| compound | symmetry | system | theory | remark | result | experiment |
|---|---|---|---|---|---|---|
| BCl5H3NSiSn | P2_1/m, #11 | - | HSE06+D3(BJ) | - | average electron effective mass 2.20 mₑ | - |
| MgSe4Y2 | Aem2, #39 | - | r2SCAN | - | E − E(I-4 ordering) 11.21 meV/atom | - |
| AlCo7FeTa3 | P3m1, #156 | - | EAM (force field) | - | volume per atom 13.1 Å³/atom | - |
| BaSrAgP | F-43m | - | HLE17 | - | strong optical absorption onset E_onset at 10 μm⁻¹ 0.956 eV; optical reflectance for 589 nm light 27.88 %; real refractive index (589 nm) 2.628; extinction coefficient κ (λ = 589 nm) 1.189; real refractive index (193 nm) 0.980; extinction coefficient κ (λ = 193 nm) 1.291 | - |
| C6H6INO | P2_1, #4 | - | PET-OMAD-S+D3(BJ) (machine-learned potential) | - | volume per atom 10.6 Å³/atom | - |
| Br2CuFeI2 | P1, #1 | biaxially strained by -1% in the (001) plane | r2SCAN+rVV10 | doubtful | hole conductivity effective mass (directional harmonic mean) 1.485 mₑ | - |
| BaIn8Rh4Ru2Sr | P2/m, #10 | - | PET-OMat-S (machine-learned potential) | - | G_H 35.25 GPa; Hill-averaged Young's modulus 89.69 GPa; Poisson's ratio ν_H in the Hill approximation 0.272; v_L (polycrystal) 3.725 km/s; polycrystalline transverse sound velocity 2.084 km/s; Debye characteristic temperature from elastic data 244.7 K | - |
| Bi3SbSeTe5 | R3m, #160 | +3% biaxial strain parallel to (0001), zero out-of-plane strain | PET-OMat-S+D3(BJ) (machine-learned potential) | - | strain energy E_s 14.65 meV/atom; ⟨σ_∥⟩ (tension positive) 2.257 GPa | - |
| O5Pr2S2Zr2 | I4/mmm, #139 | biaxially strained by +3% in the (001) plane | PBEsol | - | volume per atom 17.6 Å³/atom | - |
| CoLa2MnO6 | R-3, #148 | - | MACE-MPA-0 (machine-learned potential) | - | bulk modulus B_0 163 GPa | - |
| ScNbO4 | Cmmm | +0.8% uniaxial strain along [100] | LDA | - | calculated band-gap energy 1.96 eV | unstrained ScNbO4 (monoclinic wolframite-type, P2/c): band gap 4.8 eV (powder, UV-vis diffuse reflectance) |
| BaS4Sr3 | P4/mmm, #123 | - | r2SCAN | - | elastic tensor component C13 18.42 GPa; elastic tensor component C33 112.8 GPa; elastic tensor component C44 24.59 GPa; Poisson's ratio ν_H in the Hill approximation 0.236; v_L (polycrystal) 4.951 km/s; polycrystalline transverse sound velocity 2.910 km/s | - |
| Al4BP5 | I-4m2 | - | PBEsol | - | calculated direct band gap 0.871 eV | - |
| Mg5Ta3Zr | C2/c, #15 | - | HSE06 | - | calculated band-gap energy 0.00 eV | - |
| Ba2NbO6Tl | I4/m, #87 | - | PBEsol | - | calculated band-gap energy 2.14 eV | - |
| CdPb5Se3Te3 | P3m1, #156 | biaxially strained by -3% in the (11-20) plane | r2SCAN | - | volume per atom 30.0 Å³/atom | - |
| Cd3Mg3S4Se2 | P3m1, #156 | biaxially strained by -1.5% in the (0001) plane | PBEsol | - | calculated direct band gap 1.262 eV | - |
| Cd2InO6Sb | R3, #146 | uniaxial [0001] strain of +2.25% | PBEsol | - | calculated band-gap energy 0.59 eV | - |
| cubic CaSiO3 perovskite | Pm-3m | - | SevenNet-0 (machine-learned potential) | - | volume per atom 9.4 Å³/atom | CaSiO3 (P-1): volume 13.36 Å³/atom (diffraction) |
| In2Ga2B4AsP7 | P1 | P1 order with 25% unlike pairs | PBEsol | - | ΔE_f -0.10 eV/atom | - |
| Cs2KInF4 | Cm | - | M08-SO | - | calculated band-gap energy 5.96 eV | - |
| CrAl3 | I4/mmm | -1% uniaxial strain along [001] | HSE06 | not the ground state | calculated band-gap energy 0.00 eV | - |
| Ga2La3Ni4 | C2/m, #12 | biaxially strained by -1.6% in the (100) plane | r2SCAN | - | maximum distance from Ni to its first-shell neighbors 3.150 Å; ε_⊥ (normal to the (100) plane) 2.709 % | - |
| Bi4CsK2RbSr4 | I4mm, #107 | biaxially strained by -1.6% in the (001) plane | LDA | - | calculated direct band gap 0.518 eV | - |